First-principles data

LDA predicts that Ge2ZnO3 (space group P21/m) (on the lattice of Sn2ZnO3) has an electron effective mass of 0.59 mₑ.
PBEsol predicts that Ag1 Cu1 Ge1 Hg1 Te4 (space group I4̄, #82) (uniaxial strain ∥ [110]: +0.8%) has a strain energy E_s of 0.251 meV/atom and a uniaxial normal stress (compression negative) of 0.373 GPa.
In the lab, SiO2 (C2/c) shows a = 8.711, b = 4.864, c = 10.714 Å (moganite, monoclinic I2/a, 100 K, synchrotron X-ray powder diffraction, on the paper's own axes) and a density of 2270 kg/m³ (α tridymite). HSE06 gives coesite (SiO2) (space group C2/c) a unit-cell edge length a of 7.193 Å, a cell length b of 12.43 Å, a c lattice constant of 7.178 Å, a volumetric mass density of 2.870 g/cc, an average nearest-neighbor distance ⟨d_NN⟩ of 1.611 Å and a β angle of the conventional unit cell of 119.9 degrees.
PET-OMAD-S (machine-learned potential) gives V5Ta3 (space group P4/mmm) a lowest q = 0 optical phonon frequency ν_opt (minus sign if imaginary) of 24.80 1/cm.
mBEEF predicts that S6 Se1 Sn7 (space group R3̄, #148) (+2.25% equibiaxial strain in (112̄0)) has a strain energy E_s of 3.503 meV/atom and an average in-plane stress (σ_xx + σ_yy)/2 (tensile > 0) of 0.763 GPa.
PBEsol+DMFT gives CrHfF6 (space group R-3) a largest persistent d-electron local moment in the paramagnet of 3.917 μB and a largest equal-time local magnetic moment of any d shell of 3.941 μB.
HSEsol predicts that B3 C2 Gd2 (space group Cmmm, #65) (uniaxial strain ∥ [001]: -0.75%) has a density of electronic states g(E) within roughly 0.2 eV on either side of the Fermi level of 0.221 states/eV per atom, a near-E_F spin polarization of 11.26 % and a largest on-site spin moment of 7.050 μB.
PBEsol predicts that Rb2CaMgBi2 (space group P-4m2) has a calculated band gap of 0.6 eV.
r2SCAN+D3(BJ) predicts that C2 Cl4 N3 P1 (space group Cmcm, #63) (at 0.5 GPa) has a V/N of 19 A^3/atom.
MS-PBEl predicts that Ag1 Cr1 Rh6 (space group P4/mmm, #123) has a magnetic moment per atom of 0.1 Bohr magnetons per atom.
HSE06 gives ordered Hf₀.₈Zr₀.₂Se₁.₆Te₀.₄ (space group P3m1, #156) a calculated band gap of 0.0 eV.
PBEsol predicts that CaCd2S3 (space group C2/m) has a lowest q = 0 optical phonon frequency ν_opt (minus sign if imaginary) of 67.91 1/cm, an average ε_∞ of 7.537 and a polarization-averaged long-wavelength refractive index of 2.745.